{"formula": "ScIn4GaN6", "sg": "C2/m", "case": "-1.6% biaxial strain in the (001) plane", "xc": "DFT (PBEsol)", "strain energy per atom [meV per atom]": 6.605, "average in-plane stress (tensile positive) [GPa]": -5.639}
{"formula": "Hf4 S7 Se1", "sg": "Pm", "xc": "DFT (PBE)", "remark": "doubtful", "electron effective mass m* [m_e]": 0.53}
{"formula": "ferric oxide (Fe2O3)", "sg": "R-3c", "xc": "DFT (PBE)", "electronic DOS in a window of about ±0.2 eV centered on the Fermi energy [states/eV per atom]": 0.753, "spin polarization near EF [%]": -99.75, "largest local magnetic moment (spin contribution) [Bohr magnetons]": 0.908, "lab value": "Fe2O3 (α, corundum, R-3c): ordered moment 5 μB (for Fe, approximate, neutron diffraction)"}
{"formula": "β-tin", "case": "-1% (001) biaxial strain", "xc": "PBE+D3", "calculated electronic band gap [eV]": 0.00, "lab value": "unstrained Sn (I41/amd): band gap 0 eV (a metal, no gap)"}
{"formula": "Cd3 Se5 Zn2", "sg": "R3m", "case": "+1% (11-20) biaxial strain", "xc": "r2SCAN meta-GGA", "perpendicular strain ε⊥ along the (11-20) normal [%]": -0.927}
{"formula": "ScB2", "sg": "P6/mmm", "case": "on the lattice of YB2", "xc": "r2SCAN meta-GGA", "remark": "without LO-TO splitting", "highest optical phonon frequency at Γ [cm-1]": 554}
{"formula": "PZT 50/50 (Pb2ZrTiO6)", "sg": "P4mm", "xc": "MACE-MPA-0 (machine-learned potential)", "atomic volume [Å3/atom]": 14.3}
{"formula": "indium nitride (InN)", "sg": "P-6m2", "xc": "GFN1-xTB (tight binding)", "total energy per atom referenced to the zinc-blende (B3) structure [meV per atom]": 400.0}
{"formula": "Ca2 H6 Hg1", "sg": "I4/mmm", "xc": "PET-OMAD-S (machine-learned potential)", "formation energy per atom [eV atom⁻¹]": -0.26}
{"formula": "Al8 S3 Se3 Te2", "sg": "Cm", "case": "-2.25% (100) biaxial strain", "xc": "r2SCAN+D3(BJ)", "electron effective mass m* [m_e]": 0.50}
{"formula": "Al4 Cu2 Ni3 Pt1", "sg": "P3m1", "xc": "PET-OMat-S (machine-learned potential)", "atomic volume [Å3/atom]": 14.0}
{"formula": "yttrium orthoferrite (YFeO3)", "sg": "Pm-3m", "case": "lattice fixed to that of YAlO3", "xc": "PBE+U", "electronic DOS in a window of about ±0.2 eV centered on the Fermi energy [states/eV per atom]": 0.275, "spin polarization near EF [%]": -39.38, "largest local magnetic moment (spin contribution) [Bohr magnetons]": 3.322}
{"formula": "stishovite (silica)", "case": "4 GPa", "xc": "BKS (force field)", "atomic volume [Å3/atom]": 7.6, "lab value": "SiO2 (P42/mnm) at ambient pressure: volume 7.77 Å³/atom (diffraction)"}
{"formula": "Hf1 O8 Zr3", "sg": "Pmm2", "case": "+1.6% (100) biaxial strain, out-of-plane dimension fixed", "xc": "HSE06@PBE", "calculated electronic band gap [eV]": 6.12}
{"formula": "InGaPAs", "sg": "P-4m2", "case": "-0.75% biaxial strain in the (001) plane", "xc": "DFT-LDA", "remark": "without LO-TO splitting", "highest optical phonon frequency at Γ [cm-1]": 354}
{"formula": "Sr2HfTaO6", "sg": "P4/mmm", "case": "+2.25% shear strain between [001] and [110]", "xc": "DFT (PBE)", "mean nearest-neighbour distance [angstrom]": 2.208, "shortest O–X distance (X in the first shell) [angstrom]": 2.025, "d_max from O to its first coordination shell [angstrom]": 2.087}
{"formula": "Ge3 N8 Si3", "sg": "Pm", "case": "strained +3% in shear between [100] and [010]", "xc": "MACE-MPA-0+D3(BJ) (machine-learned potential)", "strain energy per atom [meV per atom]": 2.356, "shearing stress (τ) [GPa]": 2.208}
{"formula": "Cd1 Mg4 S1 Se4", "sg": "Imm2", "xc": "r2SCAN+D3(BJ)", "atomic volume [Å3/atom]": 25.6}
{"formula": "RbZn4As3", "sg": "P4/mmm", "case": "+0.75% biaxial strain in the (001) plane", "xc": "PET-OMat-S (machine-learned potential)", "atomic volume [Å3/atom]": 23.7, "lab value": "unstrained RbZn4As3 (P4/mmm): volume 22.52 Å³/atom (200 K, diffraction)"}
{"formula": "Ba4 In1 Nb1 O8", "sg": "C2/m", "case": "3 GPa", "xc": "r2SCAN meta-GGA", "calculated lowest direct band-gap energy E_dir [eV]": 3.248}
{"formula": "copper gallium sulfide (CuGaS2)", "sg": "P3m1", "case": "+1% (10-10) biaxial strain", "xc": "PET-OMAD-S (machine-learned potential)", "atomic volume [Å3/atom]": 18.7, "lab value": "unstrained CuGaS2 (I-42d): volume 18.72 Å³/atom (diffraction)"}
{"formula": "HfSSe", "sg": "P3m1", "case": "+1% biaxial strain in the (0001) plane", "xc": "PET-OMAD-S+D3(BJ) (machine-learned potential)", "softest optical mode frequency at q = 0 (negative if unstable) [cm-1]": 112.8}
{"formula": "Ge1 Hf4 O16 Si1 Sn2", "sg": "P-4m2", "xc": "r2SCAN meta-GGA", "electron effective mass m* [m_e]": 0.51}
{"formula": "Al4P2AsSb", "sg": "Pmm2", "case": "-3% biaxial strain in the (010) plane, other dimensions held", "xc": "HSE06 hybrid DFT", "calculated lowest direct band-gap energy E_dir [eV]": 0.941}